{"compound": "ZnCd5S6", "space_group": "P31m", "method": "DFT-PBEsol", "mass density [g/cm³]": 4.770, "average nearest-neighbor distance ⟨d_NN⟩ [angstrom]": 2.440, "length of lattice vector a [angstrom]": 7.048, "lattice constant c [angstrom]": 6.635, "average distance between Zn and its 4 nearest neighbours [angstrom]": 2.336, "average distance between Cd and its 4 nearest neighbours [angstrom]": 2.524}
{"compound": "RbCd4As3", "space_group": "P4/mmm", "method": "DFT-PBE", "mass density [g/cm³]": 5.605, "average nearest-neighbor distance ⟨d_NN⟩ [angstrom]": 2.903, "length of lattice vector a [angstrom]": 4.566, "lattice constant c [angstrom]": 10.80, "average distance between Cd and its 5 nearest neighbours [angstrom]": 2.907}
{"compound": "Mg5Zn", "space_group": "P-62m", "method": "DFT-PBEsol", "mass density [g/cm³]": 2.515, "average nearest-neighbor distance ⟨d_NN⟩ [angstrom]": 3.018, "length of lattice vector a [angstrom]": 5.373, "lattice constant c [angstrom]": 4.935, "average distance between Zn and its 12 nearest neighbours [angstrom]": 3.056, "average distance between Mg and its 12 nearest neighbours [angstrom]": 3.080}
{"compound": "pyrochlore LHO", "method": "DFT-r2SCAN", "mass density [g/cm³]": 7.998, "average nearest-neighbor distance ⟨d_NN⟩ [angstrom]": 2.149, "length of lattice vector a [angstrom]": 10.74, "average distance between Hf and its 6 nearest neighbours [angstrom]": 2.082, "lab value": "density = 7.84 g/cm³ (pyrochlore), a = 10.792 Å (polycrystal, 295 K, synchrotron X-ray diffraction)"}
{"compound": "AlInP2", "space_group": "P-4m2", "method": "DFT-PBE", "mass density [g/cm³]": 3.610, "average nearest-neighbor distance ⟨d_NN⟩ [angstrom]": 2.442, "average distance between In and its 4 nearest neighbours [angstrom]": 2.557, "average distance between Al and its 4 nearest neighbours [angstrom]": 2.404}
{"compound": "Ta2NbN3", "space_group": "R32", "method": "DFT-r2SCAN", "mass density [g/cm³]": 12.70, "average nearest-neighbor distance ⟨d_NN⟩ [angstrom]": 2.224, "length of lattice vector a [angstrom]": 5.100, "lattice constant c [angstrom]": 8.654, "average distance between Ta and its 6 nearest neighbours [angstrom]": 2.227, "average distance between Nb and its 6 nearest neighbours [angstrom]": 2.235}
{"compound": "In4SbAs3", "space_group": "P-43m", "method": "DFT-PBE", "mass density [g/cm³]": 5.346, "average nearest-neighbor distance ⟨d_NN⟩ [angstrom]": 2.715, "length of lattice vector a [angstrom]": 6.302, "average distance between As and its 4 nearest neighbours [angstrom]": 2.701, "average distance between Sb and its 4 nearest neighbours [angstrom]": 2.817}
{"compound": "TiV2TaSi4", "space_group": "Pmm2", "method": "DFT-PBEsol", "mass density [g/cm³]": 6.532, "average nearest-neighbor distance ⟨d_NN⟩ [angstrom]": 2.562, "average distance between Ta and its 12 nearest neighbours [angstrom]": 2.749}
{"compound": "PtMo3Te2Se6", "space_group": "Pm", "method": "rVV10", "mass density [g/cm³]": 7.269, "average nearest-neighbor distance ⟨d_NN⟩ [angstrom]": 2.603, "length of lattice vector a [angstrom]": 6.021, "cell length b [angstrom]": 3.439, "lattice constant c [angstrom]": 13.37, "lattice angle β of the conventional cell [deg]": 90.25}
{"compound": "AlGa3O6", "space_group": "Cm", "method": "DFT-PBE", "mass density [g/cm³]": 5.204, "average nearest-neighbor distance ⟨d_NN⟩ [angstrom]": 1.878, "length of lattice vector a [angstrom]": 12.31, "cell length b [angstrom]": 3.040, "lattice constant c [angstrom]": 5.838, "lattice angle β of the conventional cell [deg]": 104.0}
{"compound": "Ba2SrZrSn2O9", "space_group": "P3m1", "method": "DFT-PBE", "mass density [g/cm³]": 6.330, "average nearest-neighbor distance ⟨d_NN⟩ [angstrom]": 2.249, "length of lattice vector a [angstrom]": 5.911, "lattice constant c [angstrom]": 7.239, "average distance between Zr and its 6 nearest neighbours [angstrom]": 2.096, "average distance between Sn and its 6 nearest neighbours [angstrom]": 2.087}
{"compound": "diindium trisulfide (In2S3)", "space_group": "Imm2", "method": "DFT-PBE", "mass density [g/cm³]": 3.862, "average nearest-neighbor distance ⟨d_NN⟩ [angstrom]": 2.465, "length of lattice vector a [angstrom]": 4.005, "cell length b [angstrom]": 12.19, "lattice constant c [angstrom]": 5.739, "average distance between S and its 2 nearest neighbours [angstrom]": 2.498, "lab value": "In2S3 (I41/amd): density = 4.63 g/cm³"}